Computed values

DFT (PBEsol) predicts that CuSnF6 (copper tin fluoride) in R-3, no. 148 (-1% uniaxial strain parallel to [0001]) has a density of electronic states g(E) within roughly 0.2 eV on either side of the Fermi level of 0.507 states/eV per atom, a spin polarization near the Fermi level of -100 %, a largest on-site spin moment of 0.769 μ_B, an E(ε) − E(0) of 0.119 meV per atom and an applied uniaxial stress (σ > 0 for tension) of -0.495 GPa. PBE+D3(BJ) predicts that Ca3AsBi in Pm-3m, no. 221 has a calculated energy band gap of 0.00 eV. DFT (PBEsol) gives In3BN4 in P3m1, no. 156 a lowest zone-centre optic mode frequency (negative when imaginary) of -281.8 cm-1. Experimentally, KF (Fm-3m) has a band gap of 10.7 eV (rocksalt). DFT (PBE) gives KF in Fm-3m a calculated minimum direct band gap of 5.989 eV. PET-MAD-S 1.6 (machine-learned potential) predicts that ordered Ga0.5Al0.5 in Cm, no. 8 has a cell volume per atom of 16.5 A^3/atom. PBE+U gives BiFeO2F2 in C2/c a cell volume per atom of 14.5 A^3/atom. PET-OMat-S+D3(BJ) (machine-learned potential) gives Hf2IrAgSn2 intermetallic in R3m, no. 160 (remark: without LO-TO splitting) an ω_max(Γ) of 185 cm-1. HSE03 gives BiSb3SeTe5 in Cm (-3% biaxial strain in the (001) plane, other dimensions held) a calculated energy band gap of 0.26 eV. In experiments on In (I4/mmm), the shear modulus is 3.6 GPa. In experiments on In (face-centred tetragonal, I4/mmm), the Young's modulus is 10.8 GPa. BLYP predicts that In in Im-3m has a density of electronic states g(E) within roughly 0.2 eV on either side of the Fermi level of 0.534 states/eV per atom, a mean carrier speed at the Fermi energy of 11.96 10⁵ m/s, a G_Hill of 2.39 GPa, a Young's modulus E in the Hill approximation of 6.92 GPa, an elastic modulus C11 of 24.38 GPa and an elastic modulus C12 of 22.00 GPa. SevenNet-l3i5 (machine-learned potential) gives Zr4SiO10 in R-3m, no. 166 a lowest zone-centre optic mode frequency (negative when imaginary) of -425.6 cm-1. DFT (PBEsol) gives In3ScO6 (indium scandium oxide) in R3, no. 146 a calculated energy band gap of 1.92 eV. DFT (PBE) gives Li2Bi intermetallic in Fd-3m, no. 227 a density of electronic states g(E) within roughly 0.2 eV on either side of the Fermi level of 0.523 states/eV per atom. DFT-LDA gives Pb2TiSnO6 (lead titanium tin oxide) in Pmm2, no. 25 (remark: doubtful: it includes the strain energy of another functional's geometry) an E_f of -2.20 eV per atom. MACE-MPA-0 (machine-learned potential) predicts that LaFe2P2 in I4/mmm (+1.6% biaxial strain in the (001) plane) has an E(ε) − E(0) of 5.579 meV per atom and an avg. in-plane stress (+ = tension) of 3.598 GPa. r2SCAN meta-GGA predicts that hexagonal close-packed molybdenum has a density of electronic states g(E) within roughly 0.2 eV on either side of the Fermi level of 1.188 states/eV per atom, a mean carrier speed at the Fermi energy of 5.390 10⁵ m/s and an E − E_bcc of 485.8 meV per atom. DFT (PBE) gives ordered W0.75Mo0.25O3 in P4, no. 75 (-3% biaxial strain parallel to (001)) a cell volume per atom of 13.7 A^3/atom. SevenNet-0 (machine-learned potential) gives NiRu2 intermetallic in P-3m1, no. 164 a cell volume per atom of 13.0 A^3/atom. DFT (PBE) gives Mn5Pd10In4Sb (manganese palladium indium antimonide) in R-3m, no. 166 an E_f of -0.36 eV per atom. EAM (force field) gives CoFe2Ni intermetallic in Pmm2, no. 25 a lowest zone-centre optic mode frequency (negative when imaginary) of 95.52 cm-1. DFT (PBEsol) gives TaW5N6 (tantalum tungsten nitride) in P3m1, no. 156 (in the TaNb5N6 lattice) a density of electronic states g(E) within roughly 0.4 eV on either side of the Fermi level of 0.737 states/eV per atom. MACE-MPA-0 (machine-learned potential) gives Mg10GeBi in C2, no. 5 (+2.4% biaxial strain parallel to (001)) an E(ε) − E(0) of 3.867 meV per atom and an avg. in-plane stress (+ = tension) of 1.105 GPa. In experiments on IrGa (Pm-3m), the formation enthalpy is -86.6 kJ/mol, or -0.449 eV per atom (give or take 0.019, by direct synthesis calorimetry). DFT (PBE) gives B2 IrGa an E_f of -0.37 eV per atom. MACE-MPA-0 (machine-learned potential) predicts that NbCo6Ge6 in P6/mmm has a cell volume per atom of 13.1 A^3/atom. rSCAN predicts that B2NSb in R3m, no. 160 (remark: doubtful: it includes the strain energy of another functional's geometry) has an E_f of 0.76 eV per atom.